Calculated properties

## IrAsTe (Pca21), (010) surface, 12.3 Å film
HSE06 results
calculated Eg: 1.09 eV

## BiSbSSeTe (Pm)
TASK results
calculated Eg: 0.76 eV

## Ga4Ti2La (I4/mmm)
HSE06 results
calculated Eg: 0.00 eV

## Pd3Fr2Te4 (Fmmm)
HSE06 results
calculated Eg: 1.28 eV

## (110)-oriented PdLiH surface (P4/mmm), 15.6 Å slab
HSE06 results
calculated Eg: 0.00 eV

## Fe3CaO5 (Cmcm)
PBEsol results
calculated Eg: 0.00 eV

## (100)-oriented Cu4Ni4Pt surface (I4/mmm), 15.2 Å slab
PBEsol results
calculated Eg: 0.00 eV

## As2SeSBr2 (Pm)
TPSS results
calculated Eg: 1.23 eV

## Ga2MnO4 (C2/m)
r²SCAN+rVV10 results
remark: not the ground state
calculated Eg: 1.16 eV

## Bi2PbCaAs2O12 (C2)
HSE06 results
calculated Eg: 2.08 eV

## Pd2TeSe6 (P-31m)
MVS results
calculated Eg: 0.00 eV

## (11-20)-oriented Sn2Si7C surface (R3m), 7.7 Å slab
HSE06 results
calculated Eg: 0.00 eV

## Pt2Sn (I4/mmm), (100) surface, 7.8 Å film
r2SCAN results
calculated Eg: 0.00 eV

## (010)-oriented Al2Ga3As3Sb2 surface (Cm), 4.1 Å slab
r2SCAN results
calculated Eg: 1.80 eV

## InZnBa2, (110)-oriented film, t ≈ 14 Å, outermost Ba atoms replaced with Sr
HSE03 results
calculated Eg: 0.00 eV

## RbCsBr2F2 (I4mm)
HSEsol+SOC results
calculated Eg: 3.63 eV

## YNi2Sb2, (100) film, about 9 Å thick (on the ordered crystal's own axes), with Fe for the outermost Ni
HSE06 results
calculated Eg: 0.00 eV

## (100)-oriented Cu5Pd2Rh surface (I4/mmm), 9.5 Å slab
MS-PBEl results
calculated Eg: 0.00 eV

## Ru3Co3Ni2Al4 (P2/m), (100) surface, 6.1 Å film
HISS results
calculated Eg: 0.00 eV

## HfSc2Ge2 (P4/mbm)
HSE06 results
calculated Eg: 0.00 eV

## (11-20)-oriented Pd3Co5 surface (P3m1), 3.9 Å slab
PBEsol results
calculated Eg: 0.00 eV

## Y2Au2Zn2Hg (C2/m)
HSE12 results
calculated Eg: 0.00 eV

## Co2La2O5 (C2/c)
HISS results
calculated Eg: 3.14 eV

## Ag2Cs3Cl3Br2 (I4/mmm)
HSEsol results
calculated Eg: 2.87 eV

## GaNbO4 (P2/c)
HSE06 results
calculated Eg: 4.67 eV

## YTaN2O (Pmc21), (010) surface, 10.9 Å film
r²SCAN+rVV10 results
calculated Eg: 2.30 eV
observed: bulk YTaN2O (alloy, Pnma): band gap = 2.1 eV (diffuse reflectance)

## (100)-oriented CuBa2O3 surface (Immm), 7.5 Å slab
HSE06 results
calculated Eg: 0.00 eV

## (100)-oriented AlGaSb2 surface (Pmn21), 17.3 Å slab
HSEsol+SOC results
calculated Eg: 1.05 eV

## (11-20)-oriented ZnCd4Se2Te3 surface (R3m), 8.8 Å slab
PBEsol results
calculated Eg: 1.39 eV

## Cu2NiTi, (001)-oriented film, ~10 Å thick ({001} of the parent tetragonal lattice), outermost Cu replaced by Ag
r2SCAN results
calculated Eg: 0.00 eV

## Ni2Zr2Sb (P4/mbm)
HSE06 results
calculated Eg: 0.00 eV

## (11-20)-oriented Ca2NH surface (R-3m), 10.6 Å slab
PBEsol results
calculated Eg: 1.38 eV